DFT results

Calculations on Cr9Os5Pt (#35) with PBE yield an a of 13.03 angstrom, a lattice parameter b of 13.25 angstrom and a c-axis length of 4.571 angstrom. With PET-MAD-S 1.6 (machine-learned potential), we obtain for B8N7P (Cm) a cell volume per atom of 7 Å³/atom. Calculations on ordered Cs0.5Rb0.5MgI3 (#187) with HSE06@PBE yield a calculated VBM–CBM gap of 4.0 eV. With PBE, we obtain for sodium bismuth sulfide (#166) (remark: without LO-TO splitting) a highest phonon wavenumber at q = 0 (without LO–TO splitting) of 245 cm⁻¹. Calculations on Ga2AlBN4 (P3m1) with PET-OMAD-S (machine-learned potential) yield a G_Hill of 76.06 GPa, a modulus of elasticity (Hill average) of 203.7 GPa, an elastic stiffness coefficient c11 of 292.0 GPa, an elastic stiffness coefficient c12 of 194.6 GPa, an elastic stiffness coefficient c13 of 118.2 GPa and an elastic stiffness coefficient c33 of 460.4 GPa. Calculations on Li2BiNbO6 (#38) (under uniaxial strain of +3% in the [010] direction) with LAK yield a hole conductivity effective mass (directional harmonic mean) of 3.043 m_0. With r²SCAN, we obtain for NbWSi4 (#12) an a of 8.611 angstrom, a lattice parameter b of 3.240 angstrom, a c-axis length of 6.492 angstrom, a density ρ of 7.695 g/cm^3, an average nearest-neighbour interatomic distance of 2.636 angstrom and a β (conventional cell) of 112.0 degrees. With PBEsol, we obtain for ordered Ge0.25Sn0.75O2 (#12) a compression modulus of 197 GPa. Calculations on ordered Ga0.5Al0.5Sb0.25P0.25As0.5 (#5) with r²SCAN yield a density ρ of 4.358 g/cm^3 and an average nearest-neighbour interatomic distance of 2.442 angstrom. With SevenNet-l3i5 (machine-learned potential), we obtain for Ni6BSi2 (#189) (under +2.25% shear between [1-100] and [11-20]) an E(ε) − E(0) of 1.038 meV/atom and a shear stress τ of 1.441 GPa. Calculations on WC-type hafnium nitride with r²SCAN (remark: doubtful) yield an average electron speed at the Fermi level of 3.195 10⁵ m/s. Calculations on Fe3PtCo2 (P4/mmm) with PBE yield a density ρ of 10.79 g/cm^3, an average nearest-neighbour interatomic distance of 2.493 angstrom, an a of 2.770 angstrom, a c-axis length of 9.637 angstrom and a mean distance between the cobalt site and the 12 closest atoms of 2.563 angstrom. With PBE, we obtain for cubic cesium antimonide (under uniaxial strain of +2.4% in the [110] direction) a hole conductivity effective mass (directional harmonic mean) of 0.642 m_0. Calculations on ordered AlAs0.25Sb0.75 (#8) ((010) biaxial strain, ε_∥ = +1.5%, ε_⊥ = 0) with GLLB-SC (remark: doubtful) yield a conduction-band effective mass of 0.14 m_0. With PET-OMAD-S+D3(BJ) (machine-learned potential), we obtain for Y3InGa3AlN8 (Pm) a cell volume per atom of 14 Å³/atom. Calculations on PbHgSSe (#160) with MACE-MPA-0 (machine-learned potential) (remark: without LO-TO splitting) yield a highest phonon wavenumber at q = 0 (without LO–TO splitting) of 165 cm⁻¹. Calculations on TaSiC2 (#156) (P3m1-ordered, unlike-pair fraction 38%) with PBE yield an average DOS within approximately ±0.4 eV of the Fermi level of 0.313 states/eV per atom. With PBEsol, we obtain for ordered In0.75Ga0.25P0.75As0.25 (#25) ((001) biaxial strain, ε_∥ = +2.4%, ε_⊥ = 0) an average nearest-neighbour interatomic distance of 2.510 angstrom, a shortest center-to-vertex distance in the In coordination polyhedron of 2.571 angstrom and a longest In–X distance (X = first-shell neighbor) of 2.646 angstrom. With r²SCAN, we obtain for Ta2NbC3 (#187) (uniaxial [0001] strain of -3%, laterally clamped) a calculated VBM–CBM gap of 0.0 eV. With PBE, we obtain for Ce2ScLuO6 (#156) a maximum local spin moment of 0.921 Bohr magnetons. Calculations on ordered MgZr0.5Ti0.5O3 (#146) with PBEsol yield a cell volume per atom of 11 Å³/atom. Calculations on ordered ZnS0.5Se0.5 (#156) (P3m1-ordered, unlike-pair fraction 38%) with PBE0@PBE yield a calculated VBM–CBM gap of 3.1 eV. With HSE06@PBE, we obtain for ordered Ga0.75Al0.25N (#25) a calculated smallest valence-to-conduction band gap at the same k-point of 3.579 eV. When Ga0.75Al0.25N (alloy, P63mc) is measured, the band gap is 3.95 eV (film, 106 nm, 300 K, spectroscopic ellipsometry). Calculations on ordered In0.5Al0.25Ga0.25N (#6) with SevenNet-l3i5 (machine-learned potential) yield a formation energy from the elements of -0.4 eV/atom. With PBEsol, we obtain for ordered Zr0.5Hf0.5O2 (#30) (in the unit cell of ZrTiO4) (remark: without LO-TO splitting) a highest phonon wavenumber at q = 0 (without LO–TO splitting) of 807 cm⁻¹. Calculations on TaWMo6 (#6) (-0.5% equibiaxial strain in (001)) with PBEsol yield a cell volume per atom of 16 Å³/atom. Calculations on KCo2O3 (#166) with PBE+U yield a cell volume per atom of 15 Å³/atom. With LDA, we obtain for CuCo7 (P4/mmm) an average DOS within approximately ±0.2 eV of the Fermi level of 1.227 states/eV per atom, a spin polarization around the Fermi energy of -69.84 % and a maximum local spin moment of 1.592 Bohr magnetons. With PBEsol, we obtain for TlNa2 (#191) an elastic stiffness coefficient c44 of 2.96 GPa, a direction-averaged Drude plasma frequency of 5.589 eV, a Drude plasma frequency for light polarized in the basal plane of 3.951 eV, a free-carrier plasma energy in the c direction of 7.905 eV, a bulk resistivity × MFP, directional mean of 14.49 10⁻¹⁶ Ω m² and an ab-plane ρ × λ of 25.77 10⁻¹⁶ Ω m². With PBEsol, we obtain for Nb3Pt3SnGeSi2 (#6) a cell volume per atom of 17 Å³/atom. With PET-OMat-S (machine-learned potential), we obtain for fcc copper a speed of sound (longitudinal, polycrystalline) of 4.848 km s⁻¹, a v_t (polycrystal) of 2.337 km s⁻¹ and a θ_D from elastic constants of 343.8 K. As measured, Cu (Fm-3m) has a longitudinal speed of sound of 5.01 km/s (approximate), a transverse speed of sound of 2.27 km/s (298 K) and a Debye temperature of 344 K (fcc). With PBEsol, we obtain for pseudobrookite magnesium dititanate ((100) biaxial strain, ε_∥ = +2%, ε_⊥ = 0) an E(ε) − E(0) of 9.614 meV/atom and a mean in-plane stress σ_∥ (positive = tensile) of 6.659 GPa.